Benchmark for NiCO3 (R-3c)

Volume
- calculated, HSEsol: 8.7 Å³/atom
- calculated, BLYP: 9.58 Å³/atom
- calculated, SevenNet-l3i5 (machine-learned potential): 9.345 Å³/atom
- calculated, PBE+U: 9.31 Å³/atom
- calculated, DFT-PBE: 9.23 Å³/atom
- calculated, DFT-r2SCAN: 8.918 Å³/atom
- calculated, AM05: 8.83 Å³/atom
- calculated, revTPSS: 8.97 Å³/atom
- calculated, PBE0: 9.02 Å³/atom
- calculated, DFT (LDA): 8.35 Å³/atom
- calculated, DFT-PBEsol: 8.746 Å³/atom
- calculated, DFT-HSE06: 9.04 Å³/atom
- calculated, LAK: 9.21 Å³/atom
- calculated, revPBE: 9.55 Å³/atom
- expt.: 8.98 Å³/atom (diffraction)

Bulk modulus
- calculated, DFT-r2SCAN: 147 GPa
- calculated, r2SCAN+U: 146 GPa
- expt.: 131 GPa (calcite structure, powder, 300 K, high-pressure energy-dispersive XRD)

Lattice constant a
- calculated, vdW-DF-cx: 4.591 Å
- calculated, DFT-HSE06: 4.598 Å
- calculated, r2SCAN+U: 4.608 Å
- calculated, PBE+U: 4.654 Å
- calculated, DFT-PBEsol: 4.575 Å
- calculated, DFT-r2SCAN: 4.597 Å
- calculated, rev-vdW-DF2: 4.61 Å
- calculated, PBE0: 4.597 Å
- calculated, rVV10: 4.65 Å
- calculated, optB88-vdW: 4.622 Å
- calculated, DFT-PBE: 4.635 Å
- calculated, optB86b-vdW: 4.607 Å
- calculated, BEEF-vdW: 4.666 Å
- calculated, DFT (LDA): 4.517 Å
- expt.: 4.598 Å (calcite type, 299 K, X-ray diffraction)
- expt.: 4.602 Å (calcite structure, powder, 300 K, energy-dispersive XRD)
- expt.: 4.612 Å (calcite type)

Néel temperature
- calculated, r2SCAN+U fit to orders, Monte Carlo: 17 K
- calculated, r2SCAN+U: 17 K
- expt.: 24 K (by magnetisation, on a powder)
- expt.: 25 K (approximate)
- expt.: 30 K

Lattice constant c
- calculated, PBE0: 14.79 Å
- calculated, HSEsol: 14.51 Å
- calculated, PBE+U: 14.9 Å
- calculated, DFT (LDA): 14.17 Å
- calculated, r2SCAN0: 14.66 Å
- calculated, DFT-PBEsol: 14.48 Å
- calculated, BEEF-vdW: 15.03 Å
- calculated, DFT-r2SCAN: 14.62 Å
- calculated, DFT-PBE: 14.88 Å
- calculated, B3LYP: 14.97 Å
- calculated, rVV10: 14.77 Å
- calculated, DFT-HSE06: 14.8 Å
- calculated, LAK: 14.85 Å
- calculated, r2SCAN+rVV10: 14.53 Å
- expt.: 14.723 Å (calcite type, 299 K, X-ray diffraction)
- expt.: 14.729 Å (calcite structure, powder, 300 K, energy-dispersive XRD)

Density
- calculated, r2SCAN+rVV10: 4.48 g/cm³
- calculated, r2SCAN+U: 4.38 g/cm³
- calculated, DFT-r2SCAN: 4.42 g/cm³
- calculated, B3LYP: 4.25 g/cm³
- calculated, DFT-PBE: 4.27 g/cm³
- calculated, DFT-PBEsol: 4.508 g/cm³
- expt.: 4.39 g/cm³ (anhydrous)
- expt.: 4.388 g/cm³ (gaspeite)
- expt.: 4.3886 g/cm³ (calcite type, 299 K, X-ray)
- expt.: 4.389 g/cm³ (rhombohedral)

Formation energy
- calculated, RPBE: -0.98 eV/atom
- calculated, revTPSS: -1.107 eV/atom
- calculated, DFT (LDA): -1.35 eV/atom
- calculated, DFT-r2SCAN: -1.409 eV/atom
- calculated, PBE+U: -1.667 eV/atom
- calculated, revPBE: -0.981 eV/atom
- calculated, BEEF-vdW: -1.124 eV/atom
- calculated, DFT-PBE: -1.104 eV/atom
- calculated, PBE0: -1.534 eV/atom
- calculated, DFT-PBEsol: -1.162 eV/atom
- calculated, optB88-vdW: -1.274 eV/atom
- calculated, DFT-HSE06: -1.525 eV/atom
- calculated, r2SCAN+rVV10: -1.456 eV/atom
- calculated, r2SCAN0: -1.744 eV/atom
- expt.: -664 kJ/mol, or -1.376 eV/atom (formation enthalpy, 298 K)
- expt.: -680 kJ/mol, or -1.41 eV/atom (formation enthalpy, 298 K)
- expt.: -162.5 kcal/mol, or -1.409 eV/atom (formation enthalpy, 298 K)
- expt.: -664 kJ/mol, or -1.38 eV/atom (formation enthalpy)